Simulation summary

crystal & space group & case & method & remark & result & measured \\
\hline
LiBa2CuAs2 & #187 & in the LiBa2CuP2 lattice & HSE & - & calculated energy band gap 0.91 eV & - \\
Sm2Au2In & #65 & - & MACE-MPA-0 (machine-learned potential) & - & incompressibility 64 GPa & - \\
Sc2MnAgC & #123 & - & HSE03 & not the ground state & calculated energy band gap 0.00 eV & - \\
ordered Cd0.75Hg0.25S0.5Te0.5 & #25 & - & GGA-PBEsol & - & lowest zone-centre optic mode frequency (negative when imaginary) 18.41 cm^-1 & - \\
Mn2CoPt2Ni & #99 & - & MACE-MPA-0 (machine-learned potential) & not the ground state & C44 112.0 GPa; ν (Hill average) 0.322; longitudinal acoustic velocity (polycrystalline average) 4.668 km/s; shear sound speed (polycrystalline) 2.393 km/s; elastic Debye temperature θD 333.0 K & - \\
ordered TiSe1.25S0.75 & #6 & - & rVV10 & - & calculated energy band gap 0.00 eV & - \\
TaVO5 & #26 & - & GGA-PBEsol & - & calculated smallest valence-to-conduction band gap at the same k-point 1.938 eV & - \\
BaCuTe2 & #129 & +1% (001) biaxial strain & v2-sregTM & - & DOS within ~0.2 eV of EF 0.263 states/eV per atom & - \\
cotunnite (PbCl2) & Pnma & +2.25% shear strain between [010] and [100] & evGW@r2SCAN & - & calculated smallest valence-to-conduction band gap at the same k-point 5.918 eV & unstrained PbCl2 (orthorhombic, Pnma): band gap 4.86 eV (5 K, from n=1 and n=2 excitons, assumed hydrogenic, exciton series) \\
SbGaO3 & R3m & - & vdW-DF3-opt1 & - & electron band mass 0.34 mₑ & - \\
PbP2O6 & #162 & external pressure of 7.5 GPa & HSE06@PBE & - & calculated energy band gap 4.78 eV & - \\
B2 FeAl & - & +0.8% (111) biaxial strain & rev-vdW-DF2 & - & DOS within ~0.2 eV of EF 1.155 states/eV per atom; average band velocity magnitude at EF 3.054 10⁵ m/s; degree of spin polarisation around EF -71.00 %; maximum spin magnetic moment on a single atom 0.667 Bohr magnetons; E(ε) − E(0) 1.908 meV atom⁻¹; average in-plane stress (tensile positive) 3.237 GPa & unstrained FeAl (Pm-3m): ordered moment 0 μB (for Fe) \\
TlInCl6 & C2 & -2.4% biaxial strain in the (001) plane & PBEsol+D3(BJ) & - & electron band mass 0.94 mₑ & - \\
CuAg6Sb2 & P-62m & - & GGA-PBEsol & - & atomic volume 18.9 Å3/atom & - \\
SrSc2O4 & C2/m & - & r2SCAN+D3(BJ) & - & atomic volume 14.0 Å3/atom & - \\
Cs2NaRhF6 & #225 & - & PET-MAD-S 1.6 (machine-learned potential) & - & atomic volume 16.6 Å3/atom & - \\